Calculated properties

Task: estimate the vdW-DF-cx result for cubic uranium mononitride.
Answer: magnetic moment 0.61 μB per atom

Task: estimate the rVV10 result for inverse Heusler Fe2CoSi [F-43m].
Answer: magnetic moment 1.24 μB per atom
As measured, it has a saturation moment per atom of 1.3 μB (polycrystal, 1.8 K, SQUID magnetometry).

Q: What does optB86b-vdW give for ZnCr2Se4 [Fd-3m]?
A: The magnetic moment is 0.86 μB per atom.
Experiment gives it a saturation moment per atom of 0.8571 μB (spinel, 2 K, magnetisation).

Q: What does HSE06 give for Cr3Si [Pm-3n] (remark: in its own antiferromagnetic order)?
A: The magnetic moment is 0.00 μB per atom.

Task: estimate the r2SCAN-L result for A15 Cr3Ga [Pm-3n].
Answer: magnetic moment 0.00 μB per atom

Q: What does MS2 give for LaNiO2 [P4/mmm] (remark: in its own antiferromagnetic order)?
A: The magnetic moment is 0.00 μB per atom.

Task: estimate the B3LYP result for tugarinovite (molybdenum(IV) oxide) (remark: in its own antiferromagnetic order).
Answer: magnetic moment 0.00 μB per atom

Task: estimate the rev-vdW-DF2 result for CoFe2O4 [Imma].
Answer: magnetic moment 0.43 μB per atom
As measured, CoFe2O4 (inverse spinel, Fd-3m) has a saturation moment per atom of 0.529 μB (extrapolated to 0 K).